Simulation summary

When orthorhombic Cs$_2$Ag$_2$TiSe$_4$ (space group No. 21) is calculated with MACE-MPA-0 (machine-learned potential), the mean atomic volume is 32 Å³ per atom.
When tetragonal TaPd (space group No. 129) is calculated with r²SCAN, the mean atomic volume is 16 Å³ per atom.
When tetragonal HfTiMoPt (space group No. 139) is calculated with HISS, the mean atomic volume is 17 Å³ per atom.
We ran LDA on LiScTe2 (space group P-3m1) and found that its mean atomic volume is 24 Å³ per atom.
When SnGe3Te4 (space group Pm-3m) is calculated with LDA, the mean atomic volume is 27 Å³ per atom.
We ran r²SCAN on rhombohedral IrCo$_4$ (space group No. 166) and found that its mean atomic volume is 12 Å³ per atom.
We ran LDA on hexagonal Ta$_3$In$_3$Al$_2$ (space group No. 189) and found that its mean atomic volume is 18 Å³ per atom.
We ran HSE on PbSi7 (space group Cm) and found that its mean atomic volume is 22 Å³ per atom.
We ran MACE-MPA-0 (machine-learned potential) on Cs2PdPt2Se4 (space group Fmmm) and found that its mean atomic volume is 31 Å³ per atom.
We ran r2SCAN+rVV10 on trigonal Mg$_2$HgZn$_3$S$_6$ (space group No. 156) and found that its mean atomic volume is 21 Å³ per atom.
When La3Hg2 (space group I4/mmm) is calculated with r2SCAN+SOC, the mean atomic volume is 30 Å³ per atom.
When trigonal ditantalum silicide (space group No. 164) (-2% biaxial strain in the (10-10) plane) is calculated with GGA-PBEsol, the mean atomic volume is 17 Å³ per atom.
We ran HSE on MgAlAsO (space group Pca21) and found that its mean atomic volume is 17 Å³ per atom.
When tetragonal Au$_2$ZnSiTe$_4$ (space group No. 82) is calculated with MACE-MPA-0 (machine-learned potential), the mean atomic volume is 30 Å³ per atom.
We ran BEEF-vdW on monoclinic CaGe$_3$S$_4$ (space group No. 6) (+2.4% biaxial strain in the (010) plane) and found that its mean atomic volume is 24 Å³ per atom.
We ran r²SCAN on ilmenite-type zinc tin trioxide (+3.6% uniaxial strain along [0001]) and found that its mean atomic volume is 12 Å³ per atom.
When W3VC2Si2 (space group P3m1) is calculated with GGA-PBEsol, the mean atomic volume is 12 Å³ per atom.
We ran BEEF-vdW on orthorhombic CaPd$_2$As$_2$P$_2$ (space group No. 71) and found that its mean atomic volume is 22 Å³ per atom.
When monoclinic ScInY$_2$N$_4$ (space group No. 12) is calculated with r²SCAN, the mean atomic volume is 13 Å³ per atom.
We ran GGA-PBEsol on tetragonal WIr (space group No. 129) and found that its mean atomic volume is 15 Å³ per atom. In the lab, WIr (Pmma) shows a volume of 14.78 Å³/atom (diffraction).
We ran HSE on tetragonal Ni$_5$ZnSe (space group No. 123) and found that its mean atomic volume is 12 Å³ per atom.
We ran GGA-PBEsol on orthorhombic ordered In$_{0.25}$Al$_{0.75}$P (space group No. 25) and found that its mean atomic volume is 22 Å³ per atom.
When rhombohedral InAlO$_3$ (space group No. 160) (+0.5% uniaxial strain along [11-20]) is calculated with r²SCAN, the mean atomic volume is 11 Å³ per atom.
When cubic BeHg$_3$S$_4$ (space group No. 215) is calculated with r²SCAN, the mean atomic volume is 22 Å³ per atom.